Calculated properties

K3InI4 (I4/mmm) by DFT-LDA => average volume per atom 39.4 Å^3/atom
InAl4BP6 (P3m1) by GFN1-xTB (tight binding) => average volume per atom 20.7 Å^3/atom
orthorhombic PtWNb2 (Immm, #71) by SG4 => average volume per atom 16.5 Å^3/atom
orthorhombic WMg3P3 (Cmcm, #63) by PET-MAD-S 1.6 (machine-learned potential) => average volume per atom 18.9 Å^3/atom
Ga5NPAs3 (Cm) by hybrid DFT (HSE06) => average volume per atom 19.6 Å^3/atom
trigonal B2Al4AsSb5 (P3m1, #156) by r2SCAN+SOC => average volume per atom 24.6 Å^3/atom
Na4H2O2BrCl (Pm), -2% uniaxial strain along [010] by CAM-B3LYP => average volume per atom 15.9 Å^3/atom
TaNi6Sn (P4/mmm) by rVV10 => average volume per atom 13.0 Å^3/atom
AgAu5Sn2 (I4/mmm) by r2SCAN+SOC => average volume per atom 18.8 Å^3/atom
trigonal ZnCoBa2O2Se2 (P3m1, #156) by DFT (PBEsol) (remark: not the ground state) => average volume per atom 21.7 Å^3/atom
L12 Ni3Mn (Pm-3m, #221), -1% uniaxial deformation along [001] by DFT (r2SCAN) => average volume per atom 11.1 Å^3/atom [experiment: unstrained Ni3Mn (Pm-3m): volume 11.60 Å³/atom (diffraction)]
orthorhombic AgCd3 (Cmmm, #65) by DFT (PBEsol) => average volume per atom 19.2 Å^3/atom
monoclinic NiPtO4 (P2/m, #10) by vdW-DF-cx => average volume per atom 10.8 Å^3/atom
rhombohedral InNa2SbI6 (R3, #146) by MACE-MPA-0 (machine-learned potential) => average volume per atom 43.1 Å^3/atom
cubic NiSb2 (Fm-3m, #225) by DFT (PBEsol) => average volume per atom 21.0 Å^3/atom [experiment: NiSb2 (Pnnm): volume 20.95 Å³/atom (diffraction)]
Pb3GeS3Se (R3m) by optB88-vdW => average volume per atom 25.8 Å^3/atom
orthorhombic Sn3Rh3Zr3LiNa2 (Imm2, #44) by MACE-MPA-0 (machine-learned potential) => average volume per atom 17.7 Å^3/atom
MoTa2W3 (P-3m1) by DFT (PBEsol) => average volume per atom 16.2 Å^3/atom
rhombohedral Mo4Nb2TaTi (R-3m, #166) by DFT (r2SCAN) => average volume per atom 16.4 Å^3/atom
monoclinic Zr2S3Te (Pm, #6) by BEEF-vdW => average volume per atom 27.1 Å^3/atom
tetragonal Mg2SSe (P-4m2, #115) by DFT (PBEsol) => average volume per atom 24.3 Å^3/atom
rhombohedral Ir2V3Nb3 (R32, #155) by WC => average volume per atom 15.1 Å^3/atom
hexagonal AlPdY by PET-OMAD-S (machine-learned potential) => average volume per atom 19.4 Å^3/atom
RbI (P63/mmc) by DFT-LDA => average volume per atom 44.9 Å^3/atom [experiment: RbI (Fm-3m): volume 49.47 Å³/atom (diffraction)]
cubic Na3Sb, -0.5% uniaxial deformation along [001] by vdW-DF-cx => average volume per atom 26.8 Å^3/atom [experiment: unstrained Na3Sb (P63/mmc): volume 29.48 Å³/atom (diffraction)]
rhombohedral Ti3La4O12 (R-3, #148), ε_biax = +1.2% in the (11-20) plane by DFT (r2SCAN) => average volume per atom 12.5 Å^3/atom [experiment: unstrained Ti3La4O12 (R-3): volume 12.33 Å³/atom (diffraction)]
h-BN (P63/mmc, #194) by DFT-LDA => average volume per atom 8.7 Å^3/atom [experiment: volume 9.04 Å³/atom (diffraction)]
triclinic AuPtSr4 (P-1, #2) by DFT (r2SCAN) => average volume per atom 40.9 Å^3/atom
orthorhombic Co5Ta3 (Cmmm, #65) by DFT (PBEsol) => average volume per atom 12.7 Å^3/atom
triclinic AuPbSnI7 (P1, #1) by DFT (r2SCAN) => average volume per atom 40.8 Å^3/atom
Sn3SiGe4 (Amm2) by DFT (r2SCAN) => average volume per atom 26.9 Å^3/atom
orthorhombic GaAu3Ba2 (Pmm2, #25) by hybrid DFT (HSE06) => average volume per atom 28.6 Å^3/atom